Computed values

Crystal	Symmetry	Case	observed	Theory	Remark	Result
CdI2-type HfSe2	-	-1.6% uniaxial strain along [1-100]	-	rVV10	without LO-TO splitting	highest-frequency Γ mode without LO–TO splitting 209 cm⁻¹
TaNb2Mo3Al2	C2, #5	-	-	SevenNet-l3i5 (machine-learned potential)	-	lowest optical phonon frequency at Γ (imaginary shown as negative) 104.1 cm⁻¹
Cs2PbBrCl2I	Imm2	-	-	PBEsol	-	volume 42.6 Å^3/atom
BiTeF	P63mc	+2% biaxial strain in the (0001) plane, other dimensions held	-	r2SCAN	-	mean NN distance 2.724 Å; minimum distance from Bi to its nearest neighbors 2.575 Å; longest Bi–neighbour distance in the first coordination sphere 2.575 Å
NbCr7	I4/mmm, #139	-	-	r2SCAN	-	D_calc 7.789 g/cm³; mean NN distance 2.490 Å; unit cell dimension a 4.092 Å; length of lattice vector c 11.63 Å; mean bond length between the Nb site and its 8 nearest neighbours 2.544 Å
Li5BrI4	I4/mmm	-	-	PET-MAD-S 1.6 (machine-learned potential)	-	isotropic shear modulus μ (Hill approximation) 13.95 GPa; Hill-averaged Young's modulus 34.32 GPa; second-order elastic constant C11 40.89 GPa; second-order elastic constant C12 10.26 GPa; second-order elastic constant C13 13.60 GPa; second-order elastic constant C33 34.33 GPa
ZrMoN	P4/nmm	at 4 GPa	-	r2SCAN	-	electronic density of states near the Fermi level (within about 0.2 eV) 0.393 states/eV per atom
NaAgF2	P2_1/m, #11	-1% uniaxial strain along [100]	-	HSE06	-	theoretical direct gap E_g,dir 3.196 eV
SrAu2Al3	P6/mmm, #191	-	-	BEEF-vdW	-	electronic density of states near the Fermi level (within about 0.2 eV) 0.335 states/eV per atom
V2W3C5	Amm2, #38	-	-	PBEsol	-	volume 9.8 Å^3/atom
ScSi2NbO8	I-4, #82	-	-	PBEsol	-	ΔH_f -2.93 eV/atom
Zr8SiGe3	P422	-	-	r2SCAN	-	ΔH_f -0.82 eV/atom
GaAl5P5As	Cm, #8	+2% biaxial strain in the (001) plane	-	PET-OMAD-S (machine-learned potential)	-	volume 21.4 Å^3/atom
ScIn2AlN4	R-3m, #166	-	-	PBEsol	-	θ_D from the mean sound velocity 621.0 K
CsLi2P	Pmmn	-	-	r2SCAN	doubtful	directionally averaged hole effective mass (harmonic mean) 0.568 m_0
cubic Laves phase TaCo2	-	-	-	r2SCAN	-	ΔH_f -0.12 eV/atom
LiO	P42/mnm	-0.8% uniaxial strain along [100]	unstrained LiO (P63/mmc): optical gap 3.0 eV (powder, 295 K, UV/Vis diffuse reflectance)	AM05	-	theoretical direct gap E_g,dir 3.353 eV
Cu3BiSe4	P-43m, #215	-	-	PBEsol	-	theoretical band gap 0.00 eV
rocksalt MgSe	-	+1.8% shear strain between [110] and [001]	-	r2SCAN	-	mean κ_lat (T = 300 K) 11.03 W/(m K); average lattice thermal conductivity of the isotopically pure crystal at 300 K 11.39 W/(m K)
LiAgO	F-43m	-	-	MACE-MPA-0+D3(BJ) (machine-learned potential)	-	ΔH_f -0.76 eV/atom
ZrAuAl	P6_3mc, #186	on the lattice of ZrAuGa	-	r2SCAN	doubtful	ab-plane electron-phonon resistivity at 300 K 39.83 uOhm cm; phonon contribution to the c-axis resistivity at 300 K 90.79 uOhm cm; electron-phonon coupling constant λ 0.235; electronic mean free path ℓ at 300 K 17.90 nm
In4P3As	R-3m, #166	-	-	MACE-MPA-0 (machine-learned potential)	-	B_0 75 GPa
Mg3Zn2S3Se2	R3m	-1.5% uniaxial strain along [1-100]	-	PBEsol	-	lowest optical phonon frequency at Γ (imaginary shown as negative) 30.98 cm⁻¹; mean clamped-ion dielectric constant 5.271; long-wavelength refractive index n_∞ averaged over polarisation directions 2.296
InGaYP3	P6_3mc, #186	-	-	r2SCAN	-	D_calc 3.942 g/cm³; mean NN distance 2.497 Å; unit cell dimension a 4.133 Å; length of lattice vector c 20.86 Å; mean bond length between the Y site and its 4 nearest neighbours 2.675 Å
CdHg4STe4	Imm2, #44	-	-	SOGGA11	doubtful: the gap is so narrow that the bands may be inverted	directionally averaged hole effective mass (harmonic mean) 0.092 m_0
InAlGa3PAs4	Cm, #8	-	-	HSE06	-	max. Γ phonon freq. (computed cell) 410.0 cm⁻¹; excess enthalpy over a mechanical mixture of Cm InAl4PAs4 and Cm InGa4PAs4 -2.261 meV atom⁻¹
AuPdSn	P4/nmm, #129	-	-	HSE06	-	electronic density of states near the Fermi level (within about 0.2 eV) 0.393 states/eV per atom
Y4Se3S	Pm-3m, #221	-	-	PBEsol	-	lowest optical phonon frequency at Γ (imaginary shown as negative) 57.39 cm⁻¹
ZrSn2Se6	R-3, #148	-	-	HSE06+D3(BJ)	-	volume 24.7 Å^3/atom
NaAg4Cl5	I4/mmm	+1.5% uniaxial strain along [001], other dimensions held	-	r2SCAN	-	lowest optical phonon frequency at Γ (imaginary shown as negative) 24.12 cm⁻¹
Zr2Al	I4/mcm, #140	-	-	LDA	-	electronic density of states near the Fermi level (within about 0.2 eV) 1.036 states/eV per atom
BaNbNO2	P4mm, #99	-	-	HSE06	-	D_calc 6.288 g/cm³; mean NN distance 2.089 Å; unit cell dimension a 4.021 Å; length of lattice vector c 4.511 Å; mean bond length between the Ba site and its 8 nearest neighbours 2.840 Å